PtSeTe in P3m1, at 1.5 GPa
functional: vdW-DF2
remark: doubtful: it relaxed to a cell whose proportions differ from the given one's by over 8%; without LO-TO splitting
highest zone-center phonon frequency: 175 cm-1

PbBF4I in F-43m
functional: PET-MAD-S 1.6 (machine-learned potential)
remark: without LO-TO splitting
highest zone-center phonon frequency: 1007 cm-1

wurtzite gallium arsenide in P63mc, +1.5% biaxial strain in the (0001) plane
functional: RPBE
remark: without LO-TO splitting
highest zone-center phonon frequency: 235 cm-1
measured: GaAs (P63mc): highest zone-centre phonon = 267 cm⁻¹ (nanostructure, Raman scattering at room temperature)

Cs2RhCl3I3 in R3m
functional: SevenNet-l3i5 (machine-learned potential)
remark: without LO-TO splitting
highest zone-center phonon frequency: 288 cm-1

lithium tantalate in Cmcm, -3% biaxial strain in the (100) plane
functional: PET-OMAD-S (machine-learned potential)
remark: without LO-TO splitting
highest zone-center phonon frequency: 909 cm-1

RuNbO4 in Cmmm
functional: PET-OMat-S (machine-learned potential)
remark: without LO-TO splitting
highest zone-center phonon frequency: 644 cm-1

Lu2ScMg9 in P-3m1
functional: PET-OMAD-S (machine-learned potential)
remark: without LO-TO splitting
highest zone-center phonon frequency: 242 cm-1

CaSrNb2O6 in P4/mmm
functional: MACE-MPA-0 (machine-learned potential)
remark: without LO-TO splitting
highest zone-center phonon frequency: 653 cm-1

CdHgSeTe in P3m1
functional: Stillinger-Weber (force field)
remark: without LO-TO splitting
highest zone-center phonon frequency: 240 cm-1

ordered Mg0.5Zn0.5Se in R3m, at 6 GPa
functional: GGA-PBEsol
remark: without LO-TO splitting
highest zone-center phonon frequency: 338 cm-1

AgAl3 in Pm-3m
functional: GGA-PBE
remark: without LO-TO splitting
highest zone-center phonon frequency: 269 cm-1

platinum dialuminide in I4/mmm
functional: GGA-PBE
remark: without LO-TO splitting
highest zone-center phonon frequency: 424 cm-1

2H-silicon carbide in P63mc, started as wurtzite
functional: GGA-PBE
remark: without LO-TO splitting
highest zone-center phonon frequency: 815 cm-1
measured: SiC (3-layer polytype, F-43m): highest zone-centre phonon = 795 cm⁻¹ (Raman)

PbZnSeTe in R3m
functional: GGA-PBE
remark: without LO-TO splitting
highest zone-center phonon frequency: 190 cm-1

Cd4SnSiO8 in F-43m
functional: SevenNet-l3i5 (machine-learned potential)
remark: without LO-TO splitting
highest zone-center phonon frequency: 733 cm-1

ordered AlAs0.5Sb0.5 in P-4m2, +3% biaxial strain in the (001) plane
functional: GGA-PBEsol
remark: without LO-TO splitting
highest zone-center phonon frequency: 338 cm-1

B1 zinc oxide, +1% biaxial strain in the (001) plane
functional: rigid-ion Morse (force field)
remark: without LO-TO splitting
highest zone-center phonon frequency: 362 cm-1
measured: unstrained ZnO (P63mc): highest zone-centre phonon = 551.7 cm⁻¹ (single crystal, 10 K, inelastic neutron scattering)

Pb3MgSe4 in R-3m
functional: GGA-PBE
remark: without LO-TO splitting
highest zone-center phonon frequency: 220 cm-1

sodium antimonide in P63/mmc, on the lattice of Na3As
functional: GGA-PBE
remark: without LO-TO splitting
highest zone-center phonon frequency: 243 cm-1

Ni3Al7 in Im-3m
functional: EAM (force field)
remark: without LO-TO splitting
highest zone-center phonon frequency: 323 cm-1

L12-ordered PdFe3
functional: MACE-MPA-0 (machine-learned potential)
remark: without LO-TO splitting
highest zone-center phonon frequency: 195 cm-1

GaBP2 in P-4m2, on the lattice of InBP2
functional: PET-OMat-S (machine-learned potential)
remark: without LO-TO splitting
highest zone-center phonon frequency: 584 cm-1

germanium selenide, ultrathin sheet, +3% biaxial strain in its plane
functional: GGA-PBE
remark: without LO-TO splitting
highest zone-center phonon frequency: 237 cm-1

NiPdAl2 in P21/m
functional: SevenNet-0 (machine-learned potential)
remark: without LO-TO splitting
highest zone-center phonon frequency: 320 cm-1